Simulation summary

Crystal	Symmetry	System	Functional	Result	experimental value
ordered Zr0.5Hf0.5O2	R-3m	-	optB86b-vdW	theoretical minimum direct band gap 3.644 eV	-
Pb2Mg2SeTe3	P-4m2	-	HSEsol	theoretical minimum direct band gap 1.521 eV; hole effective mass mh* harmonically averaged over directions 0.619 m0	-
Pb2CdSeO6	Fm-3m	-	r2SCANh	theoretical minimum direct band gap 2.085 eV	-
Mg2PbZnTe4	Pm	+1.5% uniaxial strain along [100]	hybrid DFT (HSE06)	theoretical minimum direct band gap 2.072 eV; optical transition energy (median) 4.701 eV	-
Ga4AlP2As3	Imm2	-	DFT (r2SCAN)	theoretical minimum direct band gap 1.577 eV	-
C28H16N2	C2/c	-	HSE06+D3(BJ)	theoretical minimum direct band gap 2.241 eV; hole effective mass mh* harmonically averaged over directions 5.674 m0	-
CsKH2I4	I422	-	DFT-PBEsol	theoretical minimum direct band gap 3.736 eV	-
CTe2 (carbon ditelluride)	Pa-3	at 2 GPa	SCAN	theoretical minimum direct band gap 1.058 eV	-
WS2 (tungsten disulfide)	P-6m2	at 4.5 GPa	HSE06+D3	theoretical minimum direct band gap 2.550 eV; hole effective mass mh* harmonically averaged over directions 0.724 m0	WS2 (phase not stated) at ambient pressure: smallest direct gap 1.93 eV (single crystal, 5 K, exciton transition at K point, optical absorption); WS2 (single-layer 2H, P63/mmc): hole mass 0.45 m_e (monolayer, doped, 85 K, ARPES)
Cu4P3S4	P-1	on the lattice of Cu4P3Se4	LAK	theoretical minimum direct band gap 1.619 eV	-
Al3B2P3As2	R3m	-	mTASK	theoretical minimum direct band gap 1.377 eV	-
ordered Hf0.125Ti0.875O2	P1	+1% uniaxial strain along [001]	GW (G0W0@r2SCAN)	theoretical minimum direct band gap 3.900 eV	-